Simulation summary

Li3NbS2Se2 in Cmm2, orthorhombic | DFT-HSE06 | volume per atom 30 A^3/atom
CaS2C2O6H6 in R-3, rhombohedral, keeping the CaS2C2O6F6 lattice | SOGGA (remark: doubtful) | mh* (harmonic average over directions) 5.235 m_0
Zr4Pt2NiPd in P1, triclinic, ordered P1 structure with 56% unlike-atom pairs | DFT-r2SCAN | E_f -0.9 eV per atom
Nb2MnSe4 in C2/m, monoclinic, spin polarisation off | DFT-PBEsol | volume per atom 18 A^3/atom
MgGeBi2 in P4/mmm, tetragonal | DFT-r2SCAN | ρ 8.254 g cm⁻³ | average nearest-neighbor distance ⟨dNN⟩ 3.248 Å | cell parameter a 3.950 Å | lattice parameter c 6.639 Å | average distance from the Ge site to its 10 nearest neighbors 3.264 Å
FeRh2Al3 in P4/mmm, +1.8% shear strain between [100] and [001] | DFT-PBEsol | average DOS within approximately ±0.2 eV of the Fermi level 0.560 states/eV per atom | ΔE vs. the undeformed cell 1.635 meV/atom | σ_shear 2.332 GPa
B20 PtAl in P2_13, cubic, uniaxial strain ε = -0.8% along [001] | DFT-HSE06 | volume per atom 14 A^3/atom
CaIn2O4 in I4/mmm | rev-vdW-DF2 | volume per atom 13 A^3/atom
Sr2NI in R-3m | PET-OMat-S (machine-learned potential) | volume per atom 28 A^3/atom [experiment: volume = 26.83 Å³/atom (diffraction)]
ordered AlAs0.375Sb0.625 in R3m, rhombohedral, ordered R3m structure with 25% unlike-atom pairs | mTASK | calculated E_gap 2.0 eV
CoNi4Ag3 in P4mm, tetragonal, biaxial ε∥ = -1.5%, (100) plane | DFT-PBEsol | average DOS within approximately ±0.2 eV of the Fermi level 1.066 states/eV per atom | spin polarization ratio near the Fermi energy -65.82 % | largest atomic spin magnetic moment 1.764 μ_B | ΔE vs. the undeformed cell 3.588 meV/atom | average in-plane normal stress (+ tensile, − compressive) -3.080 GPa
Rb2CoF4 in I4/mmm, tetragonal, uniaxial strain ε = -1% along [110] | DFT-PBEsol | volume per atom 16 A^3/atom
NbVSe5 in P4/nmm, tetragonal | HSE12 | calculated E_gap 0.0 eV
Sr2CdPBi in Cmc2_1, orthorhombic | MACE-MPA-0+D3(BJ) (machine-learned potential) | volume per atom 30 A^3/atom
CsKIn2F6 in R3, +2.4% biaxial strain in the (10-10) plane | DFT (LDA) (remark: doubtful) | mh* (harmonic average over directions) 1.619 m_0
CIn4Cl6O in R3m | MS1 | conduction-band effective mass 1.27 m_0